| Crystal | Space group | Functional | Result | lab value |
|---|---|---|---|---|
| Ce₃PuO₈ | Cmmm | r2SCAN | maximum local magnetic moment 3.58 μB; saturation magnetic polarisation Js 0.29 T; energy of the lowest non-ferromagnetic order relative to the ferromagnetic state 1 meV per magnetic atom | - |
| BaAg2C4 | P6/mmm | r2SCAN+rVV10 | ΔEf 0.5 eV/atom | - |
| TaTc | Pm3̄m | r2SCAN+rVV10 | magnetization M 0.0 Bohr magnetons per atom | - |
| orthorhombic neodymium orthochromite | - | r2SCAN+U | ΔEf -3.2 eV/atom | - |
| SrRu₂Al₉ | P6/mmm | r2SCAN | density 3.90 g/cm3; E_hull (compound itself excluded from the hull) 50 meV/atom; E_coh per atom 4.34 eV/atom; DOS at EF 0.35 per eV per atom | - |
| Li5FeN3 | Cc | r2SCAN | density 2.73 g/cm3; E_hull (compound itself excluded from the hull) 24 meV/atom; E_coh per atom 3.49 eV/atom | - |
| epsilon-niobium(III) nitride | - | PBE | ΔEf -1.1 eV/atom | NbN (hexagonal): formation enthalpy = -55.9 kcal/mol (298 K) |
| BaTlAsP₆ | P2₁/m | r2SCAN | ΔEf -0.4 eV/atom | - |
| Fe₃VO₆ | P1̄ | r2SCAN+U | maximum local magnetic moment 3.92 μB; saturation magnetic polarisation Js 0.00 T; energy of the lowest non-ferromagnetic order relative to the ferromagnetic state -198 meV per magnetic atom | - |
| delafossite palladium cobalt oxide | - | r2SCAN | incompressibility 229 GPa | bulk modulus = 224 GPa (3-layer polytype, powder, high-pressure XRD to 10 GPa) |
| KNi₂AlO₆ | R3̄ | r2SCAN+rVV10 | magnetization M 0.0 Bohr magnetons per atom | - |
| Mn₃Fe₈AlS₁₆ | P2/m | r2SCAN | maximum local magnetic moment 3.99 μB; saturation magnetic polarisation Js 0.32 T; modulus of the electron spin polarization P(EF) 28 %; energy of the lowest non-ferromagnetic order relative to the ferromagnetic state -346 meV per magnetic atom | - |